Calculations on hexagonal V$_{3}$Ag$_{2}$S$_{6}$Te [P$\bar{6}$2m, hexagonal] (uniaxial [1$\bar{1}$00] strain of -1.2%) with DFT (r2SCAN) yield a unit-cell parameter a of 5.485 Å, a c of 8.056 Å, a crystal density of 5.408 g/cm³, a mean nearest-neighbor separation of 2.395 Å, a shortest bond length from Te to its first coordination sphere of 2.637 Å and a largest Te–ligand distance in the first coordination shell of 2.637 Å. Measurements on unstrained V3Ag2S6Te (P-62m) find a = 5.535, c = 8.025 Å (293 K, X-ray diffraction).
With DFT (PBEsol), we obtain for trigonal lanthanum yttrium oxide [P$\bar{3}$m1, trigonal] (+3% equibiaxial strain in (0001)) a unit-cell parameter a of 3.890 Å, a c of 11.39 Å, a crystal density of 6.139 g/cm³, a mean nearest-neighbor separation of 2.339 Å, a shortest bond length from O to its first coordination sphere of 2.200 Å and a largest O–ligand distance in the first coordination shell of 3.085 Å.
With DFT (PBEsol), we obtain for orthorhombic PdGd [Cmcm, orthorhombic] (uniaxial [010] strain of -0.5%) a unit-cell parameter a of 3.738 Å, a lattice parameter b of 10.46 Å, a c of 4.509 Å, a crystal density of 9.930 g/cm³, a mean nearest-neighbor separation of 2.887 Å and a shortest bond length from Gd to its first coordination sphere of 2.898 Å. Experimentally, PdGd (Cmcm) has a = 3.736, b = 10.55, c = 4.548 Å (diffraction, on the paper's own axes).
Calculations on Ge₃SSeTe [P3m1] with DFT (PBE) yield a unit-cell parameter a of 4.010 Å, a c of 10.42 Å, a crystal density of 5.226 g/cm³, a mean nearest-neighbor separation of 2.695 Å, a shortest bond length from Se to its first coordination sphere of 2.682 Å and a largest Se–ligand distance in the first coordination shell of 3.119 Å.
Calculations on orthorhombic ordered Ta$_{0.5}$Nb$_{0.5}$N [Pmm2, orthorhombic] (+3% equibiaxial strain in (001)) with DFT (PBEsol) yield a unit-cell parameter a of 2.951 Å, a lattice parameter b of 3.019 Å, a c of 4.995 Å, a crystal density of 11.27 g/cm³, a mean nearest-neighbor separation of 2.227 Å and a shortest bond length from Ta to its first coordination sphere of 2.212 Å.
With rVV10, we obtain for CrS2 [P-3m1] a unit-cell parameter a of 3.372 Å, a c of 5.388 Å, a crystal density of 3.633 g/cm³ and a mean nearest-neighbor separation of 2.370 Å.
Calculations on hexagonal zinc sulphide [P6$_{3}$/mmc, hexagonal] (initial space group P63/mmc) with PBE+D3(BJ) yield a unit-cell parameter a of 3.873 Å, a c of 20.26 Å, a crystal density of 3.687 g/cm³, a mean nearest-neighbor separation of 2.248 Å and a shortest distance between zinc and a neighbouring atom of 2.236 Å. When ZnS (phase not stated) is measured, the density is 4.087 g/cm³ (298 K).
With DFT (PBE), we obtain for orthorhombic tantala [Pmmn, orthorhombic] (-0.5% equibiaxial strain in (010)) a unit-cell parameter a of 3.850 Å, a lattice parameter b of 13.18 Å, a c of 3.886 Å, a crystal density of 7.441 g/cm³, a mean nearest-neighbor separation of 1.933 Å and a shortest bond length from Ta to its first coordination sphere of 1.904 Å. As measured, unstrained Ta2O5 (orthorhombic) has a density of 8.27 g/cm³.
Calculations on trigonal vanadium diselenide [P$\bar{3}$m1, trigonal] (+1.5% equibiaxial strain in (0001)) with PBE+D3(BJ) yield a unit-cell parameter a of 3.342 Å, a c of 5.913 Å, a crystal density of 6.064 g/cm³, a mean nearest-neighbor separation of 2.478 Å, a shortest bond length from Se to its first coordination sphere of 2.478 Å and a largest Se–ligand distance in the first coordination shell of 2.478 Å. When unstrained VSe2 (CdI2 type, P-3m1) is measured, a = 3.355, c = 6.134 Å.
With DFT (PBEsol), we obtain for H2CdO2 [Cm] a unit-cell parameter a of 6.577 Å, a lattice parameter b of 10.04 Å, a c of 3.433 Å, a crystal density of 4.952 g/cm³, a mean nearest-neighbor separation of 1.249 Å and a cell angle beta (conventional cell) of 120.0 degrees. Experiment gives H2CdO2 (Cm) b = 10.223 Å (X-ray diffraction, on the paper's own axes) and a density of 4.81 g/cm³ (γ, monoclinic Im, powder, directly measured density, not X-ray).
With DFT (PBE), we obtain for rhombohedral NbBiLi$_{2}$O$_{6}$ [R$\bar{3}$, rhombohedral] (8 GPa) a unit-cell parameter a of 5.160 Å, a c of 14.19 Å, a crystal density of 6.268 g/cm³, a mean nearest-neighbor separation of 1.928 Å, a shortest bond length from Nb to its first coordination sphere of 1.977 Å and a largest Nb–ligand distance in the first coordination shell of 1.977 Å.
With DFT (PBE), we obtain for orthorhombic SnAl$_{13}$Co$_{2}$ [Amm2, orthorhombic] a unit-cell parameter a of 9.530 Å, a lattice parameter b of 5.653 Å, a c of 9.591 Å, a crystal density of 3.775 g/cm³ and a mean nearest-neighbor separation of 2.628 Å.